According to rigid-ion Morse (force field), Sr2ZnO3 [Pnma] (remark: without LO-TO splitting) has a maximum zone-center phonon frequency (no LO-TO splitting) of 595 cm^-1.
According to DFT (r2SCAN), Al2GaAs3 [P63mc] (remark: without LO-TO splitting) has a maximum zone-center phonon frequency (no LO-TO splitting) of 390 cm^-1.
According to DFT-PBEsol, SnAgSb [F-43m] (remark: without LO-TO splitting) has a maximum zone-center phonon frequency (no LO-TO splitting) of 112 cm^-1.
According to DFT (r2SCAN), CuTiHf [I4mm] (-1.5% uniaxial strain along [100]) (remark: without LO-TO splitting) has a maximum zone-center phonon frequency (no LO-TO splitting) of 246 cm^-1.
At the PET-MAD-S 1.6 (machine-learned potential) level, CsBrF2 [R-3m] (remark: doubtful: it relaxed to a cell whose proportions differ from the given one's by over 8%; without LO-TO splitting) shows a maximum zone-center phonon frequency (no LO-TO splitting) of 472 cm^-1.
According to DFT-PBEsol, TiRh3 [Pm-3m] (+3% uniaxial strain along [111]) (remark: without LO-TO splitting) has a maximum zone-center phonon frequency (no LO-TO splitting) of 235 cm^-1.
At the DFT (r2SCAN) level, BaSrBiVO6 [R3] (remark: without LO-TO splitting) shows a maximum zone-center phonon frequency (no LO-TO splitting) of 760 cm^-1.
According to PET-OMat-S (machine-learned potential), HfZr5Rh4Cu2 [I4mm] (+4.5% biaxial strain in the (110) plane) (remark: without LO-TO splitting) has a maximum zone-center phonon frequency (no LO-TO splitting) of 226 cm^-1.
According to DFT (r2SCAN), CN [Pnnm] (-4.5% biaxial strain in the (010) plane) (remark: without LO-TO splitting) has a maximum zone-center phonon frequency (no LO-TO splitting) of 1492 cm^-1. In the lab, unstrained CN (Pbca) shows a highest zone-centre phonon of 2340 cm⁻¹ (20 K, Raman spectroscopy).
At the PET-MAD-S 1.6 (machine-learned potential) level, Sc4As3S [Cmmm] (+1% biaxial strain in the (001) plane) (remark: without LO-TO splitting) shows a maximum zone-center phonon frequency (no LO-TO splitting) of 255 cm^-1.
At the DFT-PBEsol level, Ga2Al3N5 [R3m] (at 4 GPa) (remark: without LO-TO splitting) shows a maximum zone-center phonon frequency (no LO-TO splitting) of 843 cm^-1.
At the SevenNet-l3i5+D3(BJ) (machine-learned potential) level, PtN2O2 [R-3m] (at 3 GPa) (remark: without LO-TO splitting) shows a maximum zone-center phonon frequency (no LO-TO splitting) of 2452 cm^-1.